TlPb [R3̄m, rhombohedral]; GGA-PBE; C13: 24.86 GPa; C33: 51.52 GPa; C44: 6.89 GPa; VRH Poisson's ratio: 0.385; polycrystalline P-wave velocity: 2.037 km s⁻¹; shear sound speed (polycrystalline): 0.881 km s⁻¹
YAlO₃ [R3̄c, rhombohedral], at 2.5 GPa; LDA; theoretical bandgap: 5.09 eV
ordered Mg₀.₅Cd₀.₅Te [P4̄m2, tetragonal]; PBE+D3(BJ); volume: 34.4 Å3/atom
GeSn5N8 [F-43m]; GGA-PBEsol (remark: doubtful); hole conductivity effective mass (directional harmonic mean): 0.736 m_e
α-Ta₂C, +2% biaxial strain in the (0001) plane; PET-OMat-S (machine-learned potential); volume: 14.3 Å3/atom [measured: unstrained Ta2C (P-3m1): volume 13.77 Å³/atom (293 K, diffraction)]
Y₂Re₂AlSb [Amm2, orthorhombic]; r²SCAN; density of states within about 0.2 eV of the Fermi energy: 0.643 states/eV per atom
ScAgV₂O₆ [I4̄2m, tetragonal]; GGA-PBE (remark: doubtful: it includes the strain energy of another functional's geometry); formation enthalpy: -2.23 eV/atom
MgTiO3 [R3m]; GGA-PBE (remark: without LO-TO splitting); maximum zone-center phonon frequency (no LO-TO splitting): 708 cm^-1 [measured: MgTiO3 (R-3): highest zone-centre phonon 714 cm⁻¹ (powder, 293 K, Raman spectroscopy)]